Simulation summary

HfGeTi₂O₈ in Pmm2, orthorhombic by HSEsol -> theoretical min. direct gap 3.828 eV
h-boron nitride in P6₃/mmc, hexagonal, uniaxially strained by +3.6% along [11̄00] by HSE06@PBE -> theoretical min. direct gap 4.670 eV [measured: BN (hexagonal (h-BN), P63/mmc): smallest direct gap 6.4 eV (film, 300 K, photocurrent spectroscopy)]
SnGe₂SeTe₂ in P3m1, trigonal, shear strain of +3.6% between the [0001] and [11̄00] directions by LDA (remark: doubtful: the gap is so narrow that the bands may be crossed or inverted) -> theoretical min. direct gap 0.138 eV
LiLaW2Se8 in I-4 by PBEsol -> theoretical min. direct gap 0.390 eV
TlYS₂ in R3̄m, rhombohedral by PBE0@PBE -> theoretical min. direct gap 4.042 eV
cesium auride in Pm3̄m, cubic by PBE+D3(BJ) -> theoretical min. direct gap 1.529 eV
antifluorite potassium telluride by GW (G0W0 from PBEsol) -> theoretical min. direct gap 3.549 eV
In₃GaAl₂N₆ in P3m1, trigonal, ε_biax = +1% in the (101̄0) plane by HSE06@PBE -> theoretical min. direct gap 1.117 eV
Ti₅SiN₈ in F4̄3m, cubic, ε_biax = -2% in the (001) plane by PBEsol -> theoretical min. direct gap 0.261 eV
scandium tantalate in P2₁, monoclinic by GW (G0W0 from PBE) -> theoretical min. direct gap 4.615 eV
La2TiO5 in Pnma, -1% uniaxial strain along [100] by PBE -> theoretical min. direct gap 3.486 eV
delafossite ScCuO₂ in R3̄m, rhombohedral, under 3 GPa pressure by LDA -> theoretical min. direct gap 2.153 eV [measured: ScCuO2 (3-layer polytype, R-3m) at ambient pressure: optical gap 3.88 eV (powder, UV-vis absorption spectra)]
Pb₂Cd₃S₄Se in Imm2, orthorhombic, lattice parameters set to Pb₂Zn₃S₄Se values by PBE -> theoretical min. direct gap 1.285 eV
ordered Al₀.₂₅In₀.₇₅N in Cm, monoclinic by r²SCAN -> theoretical min. direct gap 0.747 eV
PbSnI₆, isolated sheet by HSE06+D3(BJ) -> theoretical min. direct gap 1.738 eV
Cs2Cu2Br5I in Fmm2 by PBE0 -> theoretical min. direct gap 1.087 eV